CdSn$_4$O$_5$ in No. 119 by DFT-PBEsol -> formation energy from the elements -0.90 eV per atom
TiFe$_2$Co$_2$Au in No. 44, +2% biaxial strain parallel to (001) by CHGNet 0.3.0 (machine-learned potential) -> lowest zone-center optical phonon frequency (negative if imaginary) -47.63 cm-1
monoclinic Cu2SiS3 in Cc, +1.2% uniaxial strain along [001] by PET-MAD-S 1.6 (machine-learned potential) -> mean atomic volume 17.5 Å³ per atom
SmOsGe3 in I4mm by DFT-PBEsol -> mean atomic volume 19.3 Å³ per atom
SrMgZn$_2$Si$_2$ in No. 164 by DFT-HSE06 -> C33 69.04 GPa, C44 30.34 GPa, ν$_{VRH}$ 0.248, longitudinal sound velocity v$_l$ (polycrystalline) 5.068 km s⁻¹, aggregate shear-wave velocity V$_S$ 2.933 km s⁻¹, Θ$_D$ (elastic) 354.5 K
ordered Al$_{1.5}$Ga$_{0.5}$PBi in No. 5 by mBEEF -> directional harmonic mean hole mass ⟨1/m$_h$*⟩⁻¹ 0.202 m0
Ti$_3$C$_2$Ge in No. 194 by PET-OMAD-S (machine-learned potential) -> mean atomic volume 12.0 Å³ per atom
CoNi2Si6 in P-3m1 by DFT-PBEsol -> mean atomic volume 12.7 Å³ per atom
Ba$_2$Sb in No. 139, -1.5% [110] uniaxial strain by rMGGAC (remark: doubtful) -> electronic density of states near the Fermi level (within about 0.2 eV) 0.394 states/eV per atom
Ta$_2$VCN$_2$ in No. 40 by DFT-PBEsol -> electron-phonon resistivity at 300 K 29.3 uOhm cm
NbCo$_3$Al$_2$ in No. 123, at a pressure of 20 GPa by DFT-r2SCAN (remark: without LO-TO splitting) -> highest Γ-point phonon frequency 451 cm-1
LaZr3 in P4/mmm by DFT-HSE06 -> lowest zone-center optical phonon frequency (negative if imaginary) 59.06 cm-1
Hf$_4$Cr in No. 87 by OFR2 -> electronic density of states near the Fermi level (within about 0.2 eV) 1.239 states/eV per atom
ordered Hf$_{0.5}$Ti$_{0.5}$O$_2$ in No. 26 by DFT-PBEsol (remark: without LO-TO splitting) -> highest Γ-point phonon frequency 972 cm-1
TiS in P63/mmc by rSCAN -> mean atomic volume 14.8 Å³ per atom [lab value: volume = 15.18 Å³/atom (diffraction)]
Ca4TeSeF4 in Cmmm, +3% biaxial strain in the (001) plane by DFT-HSE06 -> theoretical band-gap energy 2.81 eV
ordered In$_{0.75}$Al$_{0.25}$P$_{0.5}$Sb$_{0.5}$ in No. 25 by DFT-PBEsol -> lowest zone-center optical phonon frequency (negative if imaginary) 32.94 cm-1
Ga$_2$Al$_2$BP$_5$ in No. 160 by GFN1-xTB (tight binding) -> mean atomic volume 20.0 Å³ per atom
MgHg$_2$Se$_2$Te in No. 44 by DFT-r2SCAN -> formation energy from the elements -0.56 eV per atom
Au2Ag3 in R-3m by PET-MAD-S 1.6 (machine-learned potential) -> lowest zone-center optical phonon frequency (negative if imaginary) 32.21 cm-1
PdSe$_6$Br$_2$ in No. 2 by DFT-HSE06 -> theoretical band-gap energy 1.62 eV
CoRuAu2 in I-4m2 by DFT-r2SCAN -> formation energy from the elements 0.30 eV per atom
HfTiAg in No. 129 by DFT-HSE06 -> C33 152.1 GPa, C44 84.19 GPa, ν$_{VRH}$ 0.277, longitudinal sound velocity v$_l$ (polycrystalline) 4.508 km s⁻¹, aggregate shear-wave velocity V$_S$ 2.505 km s⁻¹, Θ$_D$ (elastic) 311.7 K
ScLu2AlO6 in C2/m by r2SCAN+D3(BJ)-ATM -> directional harmonic mean hole mass ⟨1/m$_h$*⟩⁻¹ 1.293 m0
CaLu$_2$AlO in No. 123 by LAK -> theoretical band-gap energy 0.00 eV
AgCu in No. 194 by TM -> electronic density of states near the Fermi level (within about 0.2 eV) 0.266 states/eV per atom, mean magnitude of the group velocity on the Fermi surface 7.890 10⁵ m/s
ZnSc$_2$In in No. 47 by DFT-PBEsol -> aggregate shear-wave velocity V$_S$ 2.721 km s⁻¹, Θ$_D$ (elastic) 333.7 K
LiAgSO$_4$ in No. 82 by MACE-MPA-0 (machine-learned potential) -> formation energy from the elements -1.54 eV per atom
rhombohedral lead(II) zirconate in No. 160 by HSE12s -> theoretical smallest valence-to-conduction band gap at the same k-point 4.327 eV
RhIn$_2$ in No. 225 by DFT-HSE06 -> electronic density of states near the Fermi level (within about 0.2 eV) 0.424 states/eV per atom, mean magnitude of the group velocity on the Fermi surface 10.55 10⁵ m/s, VRH shear modulus G 31.93 GPa, VRH Young's modulus 86.99 GPa, C11 148.7 GPa, C12 83.72 GPa
SrAuBi in No. 187 by DFT-HSE06 -> electronic density of states near the Fermi level (within about 0.2 eV) 0.167 states/eV per atom, mean magnitude of the group velocity on the Fermi surface 4.338 10⁵ m/s
Fe$_3$CoMn$_2$ in No. 123 by SevenNet-l3i5 (machine-learned potential) -> mean atomic volume 10.8 Å³ per atom